## SiGe [R-3m], +0.75% biaxial strain in the (0001) plane
PW91 results
volume: 22.4 Å3/atom

## Pd2Co2SiGe [P-6m2]
PBEsol results
remark: not the ground state
volume: 12.7 Å3/atom

## zinc-blende gallium(III) antimonide
LAK results
volume: 30.7 Å3/atom

## HfCoSi4 (hafnium cobalt silicide) [Amm2], external pressure of 4 GPa
PET-OMat-S (machine-learned potential) results
volume: 13.8 Å3/atom

## tetragonal lead titanium oxide [P4mm], (001) in-plane biaxial strain of +2%
PET-OMat-S (machine-learned potential) results
remark: doubtful: it relaxed to a cell whose proportions differ from the given one's by over 8%
volume: 13.9 Å3/atom
measured: unstrained PbTiO3 (P4mm): volume 12.62 Å³/atom (298 K, diffraction)

## Hf2ZrTiN4 (hafnium zirconium titanium nitride) [Cm], (001) in-plane biaxial strain of -1.5%
PET-MAD-S 1.6 (machine-learned potential) results
volume: 11.1 Å3/atom

## ZrTaGe2 (zirconium tantalum germanide) [Pmm2]
PBE results
volume: 18.4 Å3/atom

## Ge5Si2C [P3m1], uniaxially strained by +3% along [11-20]
LDA results
volume: 18.9 Å3/atom

## Ga-Hg compound GaHg [P2_13], uniaxially strained by -1% along [001]
PBE results
volume: 23.3 Å3/atom

## RbGeBr2I [P4/mmm]
r2SCAN results
volume: 35.6 Å3/atom

## CuBiO2 [Immm], -0.75% biaxial strain in the (010) plane
r2SCAN results
volume: 16.3 Å3/atom

## Sn3C3Si2 [P3m1]
LDA results
volume: 15.9 Å3/atom

## NaSn2As2 (sodium tin arsenide) [R-3m], (0001) in-plane biaxial strain of +0.75%
PBEsol results
volume: 25.7 Å3/atom
measured: unstrained NaSn2As2 (R-3m): volume 25.55 Å³/atom (diffraction)

## tungsten triselenide (WSe3) [Cmcm]
PET-OMAD-S (machine-learned potential) results
volume: 29.5 Å3/atom

## silver monohydride (AgH) [P6_3mc]
PBE results
volume: 11.6 Å3/atom

## AlSc2Ga3N6 (aluminum scandium gallium nitride) [P3m1]
PBEsol results
volume: 9.8 Å3/atom

## monoclinic CoGe [C2/m], +0.8% biaxial strain in the (001) plane
LDA results
volume: 12.6 Å3/atom

## SnGeO2 [Cmc2_1]
rev-vdW-DF2 results
volume: 16.5 Å3/atom

## NbWAl6 [P4/mmm], at 8 GPa
PET-OMat-S (machine-learned potential) results
volume: 14.8 Å3/atom

## HfZrMo2C4 (hafnium zirconium molybdenum carbide) [C2/m], (001) in-plane biaxial strain of -2.4%
MACE-MPA-0 (machine-learned potential) results
volume: 11.1 Å3/atom

## AlBP2 [Amm2]
PBE+D3(BJ) results
volume: 18.1 Å3/atom

## SnCsI2Br [P4/mmm], P4/mmm ordering
PBEsol results
volume: 43.4 Å3/atom

## rock-salt TiN [Fm-3m], +1.5% biaxial strain in the (110) plane
PET-OMat-S (machine-learned potential) results
volume: 9.8 Å3/atom
measured: unstrained TiN (Fm-3m): volume 9.49 Å³/atom (diffraction)

## BeZnSe2 [P3m1]
PBE results
volume: 20.5 Å3/atom